According to GGA-PBEsol, AlMg$_{4}$Sc$_{3}$ (#71) has a shear elastic modulus of 31 GPa and a modulus of elasticity of 77 GPa.
At the r²SCAN level, the (010) surface of FeNiAs4 (P21/c) shows a specific surface energy of 1.2 J m-2.
At the HSE level, KZn2GaTe4 (I-42m) shows a computed bandgap of 1.3 eV.
At the r²SCAN+rVV10 level, Bi$_{2}$CsTl$_{3}$ (#189) shows a mass density of 8.84 g/cc, a cohesive energy E$_{c}$ of 2.20 eV/atom and a N(E$_{F}$) of 0.557 per eV per atom.
According to r²SCAN, hexagonal CeCu₂Zn₃ (P6/mmm) has a heat of formation of -0.3 eV/atom.
At the r²SCAN level, Zn6GeSi2Se12 (I-42m) shows a heat of formation of -0.7 eV/atom.
According to DD-RSH-CAM, Sc3BO6 (Pnma) has a computed bandgap of 7.7 eV.
According to r²SCAN, CaO$_{9}$Sr$_{2}$Ti$_{3}$ (#123) has a mass density of 4.74 g/cc, an energy above the lowest-energy combination of other phases of 23 meV/atom and a cohesive energy E$_{c}$ of 6.44 eV/atom.
At the PBEsol ΔSCF, scaled to measurement level, B$_{4}$O$_{7}$Sr (#31) shows an estimated E$_{abs}$ (Ce³⁺, lowest 4f→5d) of 4.37 eV.
According to r²SCAN, Ce$_{4}$O$_{4}$Sn$_{3}$ (#38) has a magnetic moment of 0.0 μB per atom.
At the r²SCAN level, LaMnO$_{6}$SrTa (#7) shows a shear elastic modulus of 64 GPa and a modulus of elasticity of 169 GPa.
At the the study of doping limits (r²SCAN+rVV10, against HSE06's band edges) level, I$_{3}$NNd$_{2}$ (#12) shows an n-type doping limit below the CBM of -1.00 eV and a p-type Fermi-level pinning energy above the valence-band maximum of 1.17 eV.
According to HSE, CaB2C6 (Cmmm) has a computed bandgap of 0.0 eV.
At the r²SCAN level, F$_{6}$SiZn (#148) shows a bulk elastic modulus of 39 GPa.
According to r²SCAN+rVV10, harmonic, CdClHO (#186) has a lowest zone-center optical phonon frequency from r2SCAN (imaginary modes shown as negative) of 40 cm^-1, a highest Γ-point phonon frequency without LO-TO splitting (r2SCAN) of 3719 cm^-1, a softest cell-doubling zone-boundary phonon in r2SCAN (imaginary frequencies given as negative) of 27 cm^-1, a r2SCAN most negative phonon frequency (0 if no imaginary modes) of 0 cm^-1, a phonon cutoff frequency from r2SCAN of 3719 cm^-1 and a first moment of the normalized r2SCAN phonon density of states of 581 cm^-1.
At the an estimate of Ce³⁺'s light (r²SCAN+U ΔSCF and a learned potential's force constants) level, cubic BaF2 (Fm-3m) shows an estimated Stokes shift of the Ce³⁺ emission of 0.15 eV and an estimated bandwidth of each component of the Ce³⁺ emission doublet at 300 K of 154 meV.
At the r²SCAN0 level, Hf$_{7}$O$_{16}$Ti (#216) (NM calculation) shows a computed bandgap of 6.5 eV.
At the r²SCAN level, Ni$_{5}$Ta (#65) shows a magnetic moment of 0.0 μB per atom.
At the r²SCAN level, a (103)-oriented surface of Ga$_{3}$Tb$_{2}$Zn$_{2}$ (#63) shows a specific surface energy of 1.3 J m-2.
According to r²SCAN+rVV10, a (010)-oriented surface of NiPd$_{2}$Te$_{2}$ (#72) (NM calculation) has a work function φ of 4.7 eV.
At the the study of a defect in HSE06 (with r²SCAN's lattice and size correction) level, a chromium-on-scandium substitution in Ga$_{7}$N$_{8}$Sc (#8) shows a donor ionisation energy E$_{C}$ − E$_{D}$ calculated with HSE06 of 0.88 eV and a deepest defect level from the nearest band edge (HSE06) of 0.88 eV.
At the DD-r²SCANH with spin-orbit coupling level, Li$_{2}$S$_{4}$SiZn (#82) shows a computed bandgap of 5.2 eV. Measurements on Li2S4SiZn (orthorhombic) find a band gap of 3.9 eV.
According to an optimally tuned hybrid with spin-orbit coupling, B1 OZn has a computed bandgap of 3.2 eV. Experimentally, OZn (wurtzite, P63mc) has a band gap of 3.4 eV (300 K).
According to r²SCAN, Hf$_{4}$N$_{6}$Th (#63) has a shear elastic modulus of 131 GPa and a modulus of elasticity of 333 GPa.